{"formula": "cubic Zr₄Pt₂N", "sg": "Fd3̄m", "xc": "r²SCAN", "B_0 [GPa]": 183}
{"formula": "HfVO3", "sg": "R3c", "xc": "r²SCAN+U", "B_0 [GPa]": 182}
{"formula": "Hf2B2N", "sg": "R-3m", "xc": "r²SCAN", "B_0 [GPa]": 265}
{"formula": "tetragonal silicon carbide", "sg": "P4₂/mnm", "xc": "r²SCAN", "B_0 [GPa]": 213, "lab value": "SiC (cubic, F-43m): bulk modulus 210 GPa (polycrystal, 293 K)"}
{"formula": "monoclinic potassium pentaselenide", "sg": "C2/m", "xc": "r²SCAN+rVV10", "B_0 [GPa]": 24}
{"formula": "cubic YPd₃B", "sg": "Pm3̄m", "xc": "r²SCAN", "B_0 [GPa]": 154}
{"formula": "rhombohedral Ir₂Si₃Te₃", "sg": "R3̄", "xc": "r²SCAN", "B_0 [GPa]": 115}
{"formula": "monoclinic KTlCdSe₃", "sg": "Cc", "xc": "r²SCAN+rVV10", "B_0 [GPa]": 27}
{"formula": "Pb4Ti3GeO12", "sg": "I4mm", "xc": "r²SCAN", "B_0 [GPa]": 83}
{"formula": "tetragonal Fe₄Al₃", "sg": "I4/mmm", "xc": "r²SCAN", "B_0 [GPa]": 142}
{"formula": "trigonal LiCaMgSbTe", "sg": "P3m1", "xc": "r²SCAN", "B_0 [GPa]": 39}
{"formula": "Mg2Rh3Sb", "sg": "R-3m", "xc": "GGA-PBEsol", "B_0 [GPa]": 143}
{"formula": "trigonal LaPr₄Ga", "sg": "P3̄m1", "xc": "r²SCAN", "B_0 [GPa]": 32}
{"formula": "C14 MoBe₂", "sg": "P6₃/mmc", "xc": "GGA-PBEsol", "B_0 [GPa]": 207}
{"formula": "β-BFO", "sg": "Pnma", "xc": "r²SCAN+U", "B_0 [GPa]": 181, "lab value": "BiFeO3 (R3c): bulk modulus 100 GPa (powder, synchrotron XRD in a diamond anvil cell at room temperature)"}
{"formula": "NaCoAs", "sg": "P4/nmm", "xc": "r²SCAN", "B_0 [GPa]": 48}
{"formula": "monoclinic CsMnCrF₇", "sg": "C2", "xc": "r²SCAN+U", "B_0 [GPa]": 44}
{"formula": "orthorhombic AlGe₂P", "sg": "Pmm2", "xc": "r²SCAN", "B_0 [GPa]": 80}
{"formula": "rhombohedral indium monotelluride", "sg": "R3m", "xc": "r²SCAN+rVV10", "B_0 [GPa]": 23, "lab value": "InTe (I4/mcm): bulk modulus 28.7 GPa (high-pressure diffraction)"}
{"formula": "trigonal CaHf₄TiCo₄NiSb₆", "sg": "P3m1", "xc": "r²SCAN", "B_0 [GPa]": 114}
{"formula": "tetragonal Mn₂FeCo₂", "sg": "I4/mmm", "xc": "r²SCAN", "B_0 [GPa]": 153}
{"formula": "monoclinic silver metasilicate", "sg": "P2₁/c", "xc": "r²SCAN", "B_0 [GPa]": 78}
{"formula": "monoclinic Sr₃Ca₂Ge₂N₆", "sg": "C2/m", "xc": "r²SCAN", "B_0 [GPa]": 91}
{"formula": "triclinic NaMo₂O₄", "sg": "P1̄", "xc": "r²SCAN", "B_0 [GPa]": 105}